DFT results

| crystal | symmetry | theory | remark | result | experimental value |
|---|---|---|---|---|---|
| TiCrSn4 | P6222 | DFT (r2SCAN) | - | largest atomic moment 3.31 μB; magnetisation 0.00 T; size of the spin polarisation at Fermi level 0.00 %; lead of parallel spins over the best other order -52 meV per magnetic atom | - |
| TmCrGe | I4/mmm | DFT (r2SCAN) | 4f moments left out | largest atomic moment 3.26 μB; magnetisation 0.00 T; size of the spin polarisation at Fermi level 0.00 %; lead of parallel spins over the best other order -298 meV per magnetic atom | - |
| MgNiGeO4 | Imma | hybrid DFT (HSE06) | - | formation energy -1.98 eV per atom | - |
| Sc3TiMnP5 | P3m1 | r²SCAN+rVV10 | the magnetic order is undecided | magnetic moment 0.39 μB per atom | - |
| CsSb | P21/c | r²SCAN+rVV10 | - | volume 45.9 Å³ per atom | CsSb (P212121): volume = 46.16 Å³/atom (diffraction) |
| Tl2BaGeTe4 | P-421c | the RPA on the volume (on r²SCAN's orbitals) | - | volume by the RPA 34.69 Å³ per atom | - |
| Mg3InN3 | P21/c | DFT (r2SCAN) | - | volume 13.4 Å³ per atom | - |
| Mn4Co4C | I4/mmm | DFT (r2SCAN) | - | bulk modulus 189 GPa | - |